DFT results

[TM] sodium strontium antimonide NaSrSb (F-43m): energy of formation = -0.8 eV per atom
[PBEsol] radium hafnium oxide RaHfO3 (Pm-3m): mean electron mass = 0.48 electron masses
[LDA] InGa3Te3S (P3m1), +2% biaxial strain parallel to (0001), zero out-of-plane strain: calculated smallest direct gap = 0.288 eV
[r²SCAN+D3(BJ)] GaSbSe4 (P-42c): lowest optical phonon at the zone centre (negative if imaginary) = 42.16 cm⁻¹
[PET-OMAD-S (machine-learned potential)] InAl3N4 (P3m1), at 8 GPa: volume = 11 Å³ per atom
[PET-MAD-S 1.6 (machine-learned potential)] Mg5S2Se2Te (R3m): elastic constant C44 = 16.36 GPa, Poisson's ratio (Hill average) = 0.330, longitudinal speed of sound in a polycrystal = 4.925 km/s, transverse speed of sound in a polycrystal = 2.483 km/s, elastic Debye temperature = 279.3 K
[HSE06] Li2Nb2Se3Te (P3m1): volume = 19 Å³ per atom
[PBEsol] Ca4NiPt3Ga2 intermetallic (Cm): longitudinal speed of sound in a polycrystal = 4.126 km/s, transverse speed of sound in a polycrystal = 2.165 km/s, elastic Debye temperature = 264.6 K
[PBEsol] sodium silver gold fluoride Na2AgAuF8 (Fmmm) (remark: doubtful): mean electronic relative permittivity = 2.643, long-wavelength refractive index (mean over directions) = 1.626
[LDA] lithium platinum oxide Li2PtO3 (C2/m), at 15 GPa: calculated smallest direct gap = 2.084 eV [experimental value: Li2PtO3 (C2/m) at ambient pressure: band gap = 2.3 eV (UV-visible reflectance)]
[SevenNet-l3i5 (machine-learned potential)] RuNiCuAl2 intermetallic (I4mm), +2.4% [110] uniaxial strain: volume = 13 Å³ per atom
[MEAM (force field)] Fe8CoNi3 intermetallic (C2/m): bulk modulus = 178 GPa
[PBEsol] ScPtCu2 intermetallic (P4/mmm), at 10 GPa: lowest optical phonon at the zone centre (negative if imaginary) = 147.2 cm⁻¹
[MACE-MPA-0 (machine-learned potential)] ordered AgZn0.5Cd0.5 (I-4m2): volume = 18 Å³ per atom
[r2SCAN] Cu2HgPbSe2Te2 (Fmm2) (remark: without LO-TO splitting): top optical phonon = 171 cm⁻¹
[Stillinger-Weber (force field)] HgZn3STe3 (P3m1), +0.8% biaxial strain in the (10-10) plane: lowest optical phonon at the zone centre (negative if imaginary) = 35.99 cm⁻¹